First-principles data

VASP (HSE06 single points, Freysoldt) run on threefold vacancy beside Ti in polar HfO2 at Δμ(O) = −4.5 eV (remark: Fermi level 2 eV below the conduction edge) finished: formation energy = 1.84 eV
r2SCAN run on ZrGeO4 (space group I41/a) finished: density = 6.02 g/cm³, energy above competing phases = -15 meV/atom, cohesive energy = 6.29 eV/atom
r2SCAN run on MgB2H2F6 (space group P-3, #147) finished: net magnetic moment = 0.00 μB/atom
r2SCAN run on BeOs2LuC (space group Cmcm, #63), interstitial hydrogen atom (H_{i}) finished: binding energy of one added H atom = -0.56 eV, volume that one added H atom takes up = 2.2 Å³, change of the cell's net moment with one H atom added = 0.00 μB
r2SCAN+U run on NbCoPb2O6 (space group I4mm, #107) finished: formation energy = -1.89 eV/atom
r2SCAN run on Lu2Ni2In (space group Cmmm) finished: formation energy = -0.55 eV/atom
HSE (33% exact exchange) defect energies in mass action run on zinc-doped GaSb with a dopant concentration of 10^18.2 cm⁻³, annealed at 350 °C after growth at 400 °C, an anion share of 0.4 and a hydrogen partial pressure of 10^−3 bar (remark: in holes, at the solubility limit) finished: log10 of the doping limit per cm³ = 20.14
HSE06 run on beta-BiCsS2 (space group P2_1/c, #14) finished: computed band gap = 2.34 eV; vs expt.: band gap = 1.43 eV (β, CsSbS2 type)
PBE run on Pa3O4N2Br (space group R3m, #160), spin-restricted finished: density = 9.34 g/cm³, cohesive energy = 7.32 eV/atom
r2SCAN run on SrMg2Sb2 (space group P-3m1) finished: volume = 30.4 Å³/atom; vs expt.: volume = 29.96 Å³/atom (diffraction)
Our DFT code (PBEsol) run on BN: monolayer hexagonal BN with 1 C, 1 O and 1 H added, and 1 B and 2 N removed, structure aa0769 finished: energy from the start = -2.27 eV
r2SCAN run on AuBa3H5 (space group P-6m2, #187) finished: computed band gap = 1.33 eV
VASP (PBE+U) run on Li–O pair in the 400 nm Ga18In18N36 layer doped at 3×10¹⁷ cm⁻³ finished: level above the valence edge = 0.6798 eV, log10 of the SRH lifetime = -9.57 s
r2SCAN run on ordered Sr0.25Ca0.75O (space group R-3m, #166) finished: density = 3.87 g/cm³, cohesive energy = 5.56 eV/atom
r2SCAN run on C40 NbSi2 (space group P6222), interstitial He finished: binding energy of one added He atom = -3.61 eV, volume that one added He atom takes up = 8.9 Å³, change of the cell's net moment with one He atom added = 0.00 μB
r2SCAN run on Ru2BaGeAs (space group I4mm, #107), (001)-oriented surface finished: surface energy = 0.75 J/m2
r2SCAN run on SrRa2TeO6 (space group Fm-3m, #225) finished: net magnetic moment = 0.00 μB/atom
HSE06 run on Ga2O3 (gallium sesquioxide) (space group P-3m1, #164) finished: computed band gap = 4.07 eV; vs expt.: Ga2O3 (β, C2/m): band gap = 4.6 eV
r2SCAN+rVV10 run on YSeCl (space group Pmmn, #59) finished: volume = 28.5 Å³/atom
r2SCAN run on Rh6LuSiP3 (space group P-6m2, #187) finished: volume = 14.1 Å³/atom
r2SCAN+U run on KCuMn2O6 (space group P-31m) (remark: the magnetic order is undecided) finished: largest atomic moment = 2.68 μB, magnetisation = 0.34 T, lead of parallel spins over the best other order = -73 meV per magnetic atom
r2SCAN run on Ni2MoP3 (space group P-6m2, #187) finished: density = 6.50 g/cm³, cohesive energy = 4.73 eV/atom, states at Fermi level = 0.348 per eV per atom
r2SCAN run on TiHf2SeS5 (space group R-3m, #166) finished: computed band gap = 0.00 eV
r2SCAN run on magnesium aluminium oxide spinel finished: bulk modulus = 201 GPa; vs expt.: bulk modulus = 197 GPa (spinel)